DFT results

Within rev-vdW-DF2, Ga2BiBr (space group No. 160) is found to have a V/N of 33 Å³/atom.
Within DFT (PBEsol), FeCo2 (space group No. 12) is found to have a minimum first-shell distance around Co of 2.402 Å and a first-shell Co bond distance (max.) of 2.525 Å.
GaAl5Sb3As3 (space group No. 156) was studied in HSE06 hybrid DFT, where its computed direct band gap equals 0.724 eV.
Within DFT (PBE), a sheet of HfSe2 is found to have a lowest ω_opt(Γ) (< 0 if imaginary) of 92.33 1/cm.
Pb4SnS3Se2 (space group No. 107) (+1% strain along [100], no Poisson relaxation) was studied in PET-OMat-S (machine-learned potential), where its E_strained − E_unstrained equals 0.679 meV/atom and its uniaxial normal stress (compression negative) equals 0.764 GPa.
Zn6S5Te (space group No. 8) was studied in HSE06@PBE, where its computed energy gap equals 1.6 eV.
Within PET-OMat-S (machine-learned potential), Ru2Co2Cu3Al7 (space group No. 99) (at 3 gigapascals) is found to have a V/N of 13 Å³/atom.
rutile SnO2 (space group P42/mnm) was studied in mBJ, where its computed energy gap equals 2.5 eV. As measured, it has a band gap of 3.6 eV (300 K, optical).